DFT results

formula	symmetry	case	method	remark	result	observed
C5H8O3	C2/c	-	LDA	doubtful: it includes the strain energy of another functional's geometry	formation energy per atom -0.6 eV/atom	-
PtPdSi2 (platinum palladium silicide)	P4/mmm	-	HSE06	doubtful: it includes the strain energy of another functional's geometry	energy relative to the Fm-3m phase 31.25 meV/atom	-
ScRu2As2	I4/mmm	-	PBEsol	-	atomic volume 16 Å^3/atom	-
CuPt-ordered InAs0.5Sb0.5	-	at p = 4 GPa	r2SCAN	-	lattice parameter a 4.377 Å; c-axis lattice parameter 21.50 Å; ρ 5.956 g cm⁻³; average nearest-neighbour interatomic distance 2.638 Å; smallest first-neighbour distance of indium 2.591 Å; maximum first-shell bond length around indium 2.770 Å	-
Hf3Rh5 intermetallic	Pbam	-	BLYP	-	density of states N(E) averaged over approximately EF ± 0.4 eV 0.480 states/eV per atom	-
selenium (Se)	C222_1	-2% strain applied along the [010] axis	HSE06+D3(BJ)	-	calculated lowest direct bandgap 2.089 eV; mh* (harmonic average over directions) 0.817 m0	unstrained Se (P3221): smallest direct gap 1.95 eV (at an unstated temperature); unstrained Se (trigonal, P3121): hole mass 1.4 m_e (density-of-states)
Au2CdGeS4	Pmn2_1	under biaxial strain of +1.6% in the (100) plane, other dimensions fixed	r2SCAN	-	electron effective mass m* 0.47 m0	-
CaZnPH	P6_3mc	-	MACE-MPA-0 (machine-learned potential)	-	polycrystalline shear modulus in the Voigt-Reuss-Hill approximation 46.08 GPa; isotropic Young's modulus in the Voigt–Reuss–Hill (VRH) scheme 111.7 GPa; second-order elastic constant C11 128.9 GPa; second-order elastic constant C12 42.82 GPa; second-order elastic constant C13 27.91 GPa; second-order elastic constant C33 127.9 GPa	-
disilicon dinitride oxide (Si2N2O)	Cmc2_1	-	PBEsol	-	ρ 2.772 g cm⁻³; average nearest-neighbour interatomic distance 1.671 Å; lattice parameter a 8.931 Å; unit cell dimension b 5.521 Å; c-axis lattice parameter 4.868 Å; mean distance between the silicon site and the 4 closest atoms 1.706 Å	density 2.81 g/cm³ (orthorhombic, theoretical density), a = 8.871, b = 5.491, c = 4.85 Å (diffraction, on the paper's own axes)
HfS3	Cmcm	+1% biaxial strain in the (010) plane	r2SCAN+D3(BJ)	-	atomic volume 21 Å^3/atom	-
W3Pt intermetallic	Pm-3n	(001)-plane biaxial strain: +2%	EAM (force field)	-	strain energy per atom 23.30 meV/atom; average in-plane normal stress (+ tensile, − compressive) 11.06 GPa	-
ordered Sr0.25Ca0.75O	Pm-3m	-	rSCAN	-	formation energy per atom -3.1 eV/atom	-
beta-tungsten trioxide	Pbcn	at p = 4 GPa	HSE06	-	calculated lowest direct bandgap 2.931 eV	WO3 (P21/c) at ambient pressure: smallest direct gap 3.5 eV (direct optical gap, photoelectrochemical)
CdPO2F	P21/m	-	SevenNet-0+D3(BJ) (machine-learned potential)	doubtful: it relaxed to a cell whose proportions differ from the given one's by over 8%; without LO-TO splitting	top zone-centre optical mode 838 cm⁻¹	-
Ta3Nb3W4Mo4 intermetallic	Amm2	ordering with Amm2 symmetry, 50% of pairs unlike	SOGGA	doubtful: it includes the strain energy of another functional's geometry	formation energy per atom -0.1 eV/atom	-
Sr2Au6In	Fm-3m	-	PBEsol	-	formation energy per atom -0.5 eV/atom	-